DFT results

Cu2GaAlO4 (P-3m1) by HSEsol -> calculated band gap 2.85 eV [measured: CuAl0.5Ga0.5O2 (alloy, R-3m): band gap 2.84 eV (optical absorption)]